{"formula": "SrTiN2", "sg": "P4/nmm", "xc": "GW (G0W0@r2SCAN)", "calculated band gap [eV]": 1.91, "experimental value": "band gap = 1.63 eV (polycrystal, optical absorption edge)"}
{"formula": "gurimite (Ba₃V₂O₈)", "case": "using the r²SCAN-relaxed structure", "xc": "evGW0", "calculated band gap [eV]": 6.45, "experimental value": "optical gap = 4.0 eV (rhombohedral, fundamental absorption boundary, optical absorption)"}
{"formula": "Rb₃Pb₂CuCl₉", "sg": "P-3m1", "xc": "DFT-HSE06", "calculated band gap [eV]": 1.13}
{"formula": "CsVSe₂S", "sg": "P-1", "xc": "DFT-HSE06", "calculated band gap [eV]": 1.44}
{"formula": "IrSb₃", "sg": "Im-3", "case": "using the r²SCAN-relaxed structure", "xc": "G0W0@r2SCAN", "calculated band gap [eV]": 0.51}
{"formula": "Ag2CuPS4", "sg": "I-4", "xc": "GW (G0W0@r2SCAN)", "calculated band gap [eV]": 2.39}
{"formula": "K₂Ce(PO₄)₂", "sg": "I4₁/amd", "case": "using the r²SCAN-relaxed structure", "xc": "G0W0@r2SCAN, plus r2SCAN's shift by spin-orbit coupling", "calculated band gap [eV]": 3.61, "experimental value": "K2Ce(PO4)2 (P21/c): band gap = 2.46 eV (optical absorption)"}
{"formula": "CsVO₃", "sg": "Pbcm", "case": "using the r²SCAN-relaxed structure", "xc": "G0W0@PBE", "calculated band gap [eV]": 5.42, "experimental value": "optical gap = 3.4 eV (approximate absorption edge)"}